Within DFT (r2SCAN), Cu3TaS3Te (R3m) is found to have a bulk modulus K of 42 GPa.
Fe6GaSi (P-6m2, hexagonal) was studied in MS2 (remark: doubtful: it includes the strain energy of another functional's geometry), where its heat of formation equals -0.16 eV atom⁻¹.
Within SCAN, C20H17ClN2O4 (P1, triclinic) (under an applied pressure of 2 GPa) (remark: doubtful) is found to have an electron band mass of 4.83 m_e.
Pb4SnSeTe4 (I4/mmm, tetragonal) was studied in GFN1-xTB (tight binding), where its G_H equals 48.85 GPa, its Young's modulus E in the Hill approximation equals 125.3 GPa, its elastic stiffness constant C11 equals 163.5 GPa, its elastic stiffness constant C12 equals 140.5 GPa, its elastic stiffness constant C13 equals -17.08 GPa and its elastic stiffness constant C33 equals 322.4 GPa.
Within PET-OMat-S (machine-learned potential), Ti8Ru3Ag (P4/mmm) is found to have a lowest zone-center optical phonon frequency (negative if imaginary) of 52.22 cm-1.
Sn3Sc2Se6 (P-31m, trigonal) was studied in DFT-PBEsol, where its computed E_g^dir equals 0.601 eV.
Measurements on Cd0.5Zn0.5S0.5Se0.5 (wurtzite, P63mc) find a band gap of 2.45 eV (film, 300 K, optical transmission). CdZnSSe (P63mc) was studied in r2SCAN0, where its computed E_g^dir equals 3.161 eV.
Within DFT-PBEsol, TaNbRu2Co2 (Imm2) is found to have a heat of formation of -0.14 eV atom⁻¹.
Cu2MnGa (Fm-3m, cubic) (FM configuration) was studied in DFT (LDA), where its max. atomic spin moment m_s equals 3.107 Bohr magnetons.
MoO2 (molybdenum dioxide) (Pa-3, cubic) (+3.6% shear deformation between [001] and [110]) was studied in r2SCAN-L, where its net magnetic moment μ equals 0.67 μB/atom.
Within MACE-MPA-0 (machine-learned potential), Ca2Cu2ZnO2S2 (I4/mmm, tetragonal) (remark: without LO-TO splitting) is found to have a highest phonon wavenumber at q = 0 (without LO–TO splitting) of 577 cm-1.
Within DFT (r2SCAN), ZrTi3Pt4In2Sb2 (C2, monoclinic) is found to have a hole effective mass m_h* harmonically averaged over directions of 0.701 m_e.
Within DFT-PBEsol, Pt5Zn3 (R-3m, rhombohedral) is found to have a heat of formation of -0.39 eV atom⁻¹.
Experiment gives KBe2BO3F2 (R-3c) a volume of 11.77 Å³/atom (298 K, diffraction). Within MACE-MPA-0 (machine-learned potential), KBe2BO3F2 (R-3c, rhombohedral) is found to have an average volume per atom of 12.8 Å3/atom.
Mn6CN2 (P-31m, trigonal) (under an applied pressure of 15 GPa) was studied in hybrid DFT (HSE06) (remark: doubtful), where its average volume per atom equals 10.2 Å3/atom.
CoNiP (P4/nmm, tetragonal) (-1.5% equibiaxial strain in (100)) was studied in WC (remark: doubtful: the average over energy may be far from the value at the Fermi level itself, and can even change the other way), where its density of states within about 0.2 eV of the Fermi energy equals 0.220 states/eV per atom.
Within DFT-PBEsol, Yb2Eu2Bi2O (I4/mmm) (+1.5% biaxial strain in the (001) plane) is found to have an out-of-plane strain ε_⊥ for the (001) orientation of -0.741 %.
Within DFT (r2SCAN), open-framework silicon (Si24) (+1.12% shear deformation between [010] and [100]) is found to have a strain energy E_s of 0.456 meV per atom and a shear stress of 0.602 GPa.
TaCo (Pnma) was studied in DFT (r2SCAN), where its a equals 5.614 Å, its b-axis length equals 3.992 Å, its c equals 5.023 Å, its calculated density equals 14.15 g/cc, its mean NN distance equals 2.512 Å and its shortest distance between cobalt and a neighbouring atom equals 2.512 Å.
In the lab, LaOF (R-3m) shows a volume of 15.96 Å³/atom (diffraction). rhombohedral LaOF (R-3m) was studied in rVV10, where its average volume per atom equals 16.3 Å3/atom.
Hf3GeN (Cmcm, orthorhombic) was studied in PET-MAD-S 1.6 (machine-learned potential) (remark: without LO-TO splitting), where its highest phonon wavenumber at q = 0 (without LO–TO splitting) equals 567 cm-1.
Within MACE-MPA-0 (machine-learned potential), Hf3Fe (P4/mmm, tetragonal) is found to have a G_H of 41.01 GPa, a Young's modulus E in the Hill approximation of 109.2 GPa, a ΔE (vs. Cmcm phase) of 45.46 meV per atom, an isotropic Poisson ratio (VRH) of 0.331, a polycrystalline longitudinal sound velocity of 3.516 km s⁻¹ and a transverse wave speed c_T in a polycrystalline solid of 1.767 km s⁻¹.
PdPt2Sb2 (R-3m) (+2% uniaxial strain along [11-20], other dimensions held) was studied in DFT-PBEsol, where its density of states within about 0.2 eV of the Fermi energy equals 0.376 states/eV per atom, its strain energy E_s equals 4.274 meV per atom and its uniaxial stress (+ tensile, − compressive) equals 3.410 GPa.
CsRb3P2Br10 (Pmm2, orthorhombic) was studied in optB88-vdW (remark: doubtful), where its electron band mass equals 0.68 m_e.
Sn2ZnCdTe4 (P3m1, trigonal) (+1% equibiaxial strain in (0001)) was studied in r2SCAN+rVV10, where its strain energy E_s equals 1.251 meV per atom and its mean in-plane normal stress in the tension-positive convention equals 0.629 GPa.
UO3 (uranium trioxide) (P212121, orthorhombic) was studied in DFT (r2SCAN), where its static dielectric constant κ equals 24.3.
V6W (R-3, rhombohedral) was studied in PET-OMAD-S (machine-learned potential), where its heat of formation equals -0.02 eV atom⁻¹.
ZrTiPd2Si4 (Pm, monoclinic) (+0.75% equibiaxial strain in (001)) was studied in DFT (r2SCAN), where its density of states within about 0.2 eV of the Fermi energy equals 0.377 states/eV per atom, its strain energy E_s equals 0.943 meV per atom and its mean in-plane normal stress in the tension-positive convention equals 1.321 GPa.
Within hybrid DFT (HSE06), Zr3Pt2NiGe3 (P3m1, trigonal) is found to have a computed E_g^dir of 1.818 eV and a hole effective mass m_h* harmonically averaged over directions of 0.425 m_e.
Within PET-OMat-S+D3(BJ) (machine-learned potential), Ruddlesden-Popper strontium orthotitanate (I4/mmm, tetragonal) (+1.5% shear deformation between [110] and [001]) is found to have a strain energy E_s of 0.720 meV per atom and a shear stress of 1.105 GPa.
Within DFT (r2SCAN), Ta5AlC2 (P-6m2, hexagonal) (using the Hf5AlC2 cell parameters) is found to have a density of states within about 0.2 eV of the Fermi energy of 0.617 states/eV per atom.
ordered Nb2W2.5Mo0.5 (P4/mmm, tetragonal) (uniaxial strain ε = -2.4% along [100]) was studied in DFT (r2SCAN), where its density of states within about 0.2 eV of the Fermi energy equals 0.501 states/eV per atom, its strain energy E_s equals 11.14 meV per atom and its uniaxial stress (+ tensile, − compressive) equals -8.925 GPa.